Calculated properties

monoclinic ordered Ge1.5Sn1.5N4 (Cc) by DFT-HSE06 => theoretical E_g (direct) 2.291 eV
ScGaN2 (P4/mmm), +4.5% biaxial strain in the (001) plane by PET-OMat-S (machine-learned potential) => E(ε) − E(0) 40.34 meV per atom, average in-plane stress (tensile positive) 12.02 GPa
orthorhombic Na2SiO3 (sodium metasilicate) (Cmc21), -2.4% biaxial strain in the (010) plane by DFT-PBEsol => CBM effective mass 0.46 m_e
tetragonal InSe (indium monoselenide) (I4/mcm) by DFT-PBE (remark: without LO-TO splitting) => highest optical phonon frequency at Γ 220 cm^-1; vs experiment: InSe (gamma (layered), R3m): highest zone-centre phonon 227 cm⁻¹ (Raman)
Hf2SnS6, freestanding sheet, on the lattice of Hf2TiS6 by DFT (LDA) => valence band maximum below the vacuum level 6.3 eV
cubic Ga3Pb (Pm-3m) by DFT (LDA) (remark: doubtful) => density of electronic states g(E) within roughly 0.2 eV on either side of the Fermi level 0.347 states/eV per atom, mean Fermi speed 12.84 10⁵ m/s
hexagonal Ge3Hf3N8 (P-6) by DFT-PBEsol => atomic volume 15 Å³/atom
orthorhombic Ru3PtPdNi (Pmm2) by DFT-PBE => lattice parameter a 2.692 Å, b-axis lattice constant 3.858 Å, unit-cell parameter c 8.026 Å, mass per unit volume 13.22 g/cm3, average distance from each atom to its closest neighbor 2.568 Å, shortest center-to-vertex distance in the Pd coordination polyhedron 2.607 Å
tetragonal Mg2MnRhNi4C2 (I4/mmm) by PET-OMat-S (machine-learned potential) (remark: not the ground state) => G_Hill 84.02 GPa, isotropic Young's modulus in the Voigt–Reuss–Hill (VRH) scheme 216.3 GPa, elastic stiffness coefficient c11 255.5 GPa, elastic stiffness coefficient c12 141.0 GPa, elastic stiffness coefficient c13 87.29 GPa, elastic stiffness coefficient c33 387.5 GPa
PtGe3S2Se2 (Imm2) by rev-vdW-DF2 => atomic volume 20 Å³/atom
tetragonal ZnFeO2 (P4/mmm) by MACE-MPA-0 (machine-learned potential) => G_Hill 34.48 GPa, isotropic Young's modulus in the Voigt–Reuss–Hill (VRH) scheme 96.21 GPa, elastic stiffness coefficient c11 220.2 GPa, elastic stiffness coefficient c12 119.8 GPa, elastic stiffness coefficient c13 136.8 GPa, elastic stiffness coefficient c33 161.5 GPa
cubic strontium molybdate(IV) (Pm-3m) by PBE+U => density of electronic states g(E) within roughly 0.2 eV on either side of the Fermi level 0.370 states/eV per atom
rhombohedral MnS (manganese monosulfide) (R-3m), +1.6% uniaxial strain along [0001] by DFT-PBE => maximum spin magnetic moment on a single atom 4.046 Bohr magnetons, E(ε) − E(0) 1.110 meV per atom, uniaxial normal stress (compression negative) 1.529 GPa; vs experiment: unstrained MnS (α, Fm-3m): ordered moment 5 μB (for Mn, low temperature, neutron diffraction)
diamond (carbon), -2% biaxial strain in the (001) plane by MACE-MPA-0 (machine-learned potential) => atomic volume 6 Å³/atom; vs experiment: unstrained C (Fd-3m): volume 5.67 Å³/atom (diffraction)
rock-salt gallium(II) telluride by rev-vdW-DF2 (remark: doubtful) => energy relative to the P63/mmc phase 90.85 meV per atom
hexagonal Cs3FBr2 (P-6m2) by PET-MAD-S 1.6 (machine-learned potential) => atomic volume 40 Å³/atom
tetragonal Hf3SnO8 (P-4m2) by GW (G0W0 from PBE) => theoretical electronic band gap 4.0 eV
orthorhombic TiTaSiGe (Pmm2) by PET-OMAD-S (machine-learned potential) => E_form -0.4 eV atom⁻¹
wurtzite ZnO (P63mc), -1% uniaxial strain along [1-100] by PBE+U => CBM effective mass 0.21 m_e; vs experiment: unstrained ZnO (wurtzite, P63mc): electron mass 0.275 m_e (6 K, cyclotron resonance)
tetragonal ordered Hf0.25Zr0.5Ti0.25O2 (I-42m) by DFT-r2SCAN => theoretical electronic band gap 3.9 eV
trigonal ordered In0.5Ga0.5Sb (P3m1) by DFT-PBEsol => E_form -0.1 eV atom⁻¹
cubic ThB12 (thorium dodecaboride) (Fm-3m), +2.4% biaxial strain in the (111) plane by DFT-r2SCAN => lattice parameter a 7.707 Å, mass per unit volume 5.253 g/cm3, average distance from each atom to its closest neighbor 1.857 Å, shortest center-to-vertex distance in the B coordination polyhedron 1.752 Å, largest B–ligand distance in the first coordination shell 1.852 Å, out-of-plane strain ε_⊥ for the (111) orientation -0.553 %; vs experiment: unstrained ThB12 (fcc, Fm-3m): a = 7.612 Å
rhombohedral Cs6OCl4 (R-3c) by DFT-PBE => E_form -1.7 eV atom⁻¹
tetragonal Ba3TiO5 (I4/mcm) by GLLB-SC (remark: doubtful) => directionally averaged hole effective mass (harmonic mean) 1.503 m_e
tetragonal LaAlSe3 (I-4m2) by DFT-PBE => atomic volume 30 Å³/atom
tetragonal PtPdAu6 (P4/mmm), -1.2% biaxial strain in the (001) plane by EAM (force field) => E(ε) − E(0) 1.524 meV per atom, average in-plane stress (tensile positive) -1.278 GPa
Li2CuIn (Fm-3m) by DFT-PBEsol (remark: without LO-TO splitting) => highest optical phonon frequency at Γ 398 cm^-1
rhombohedral ordered In0.2Ga0.6Al0.2P (R3m) by DFT-PBE => E_form -0.4 eV atom⁻¹
Cr2WHfN4 (P3m1) by DFT-PBE (remark: doubtful) => density of electronic states g(E) within roughly 0.4 eV on either side of the Fermi level 0.535 states/eV per atom
trigonal GeBi2Sb2S7 (P3m1) by rev-vdW-DF2 => theoretical electronic band gap 0.4 eV
trigonal AuSbCl2I2 (P3m1), at 3 GPa by DFT-r2SCAN => density of electronic states g(E) within roughly 0.2 eV on either side of the Fermi level 0.447 states/eV per atom
rhombohedral W3Ta3Co7 (R3m) by PET-OMat-S (machine-learned potential) (remark: without LO-TO splitting) => highest optical phonon frequency at Γ 352 cm^-1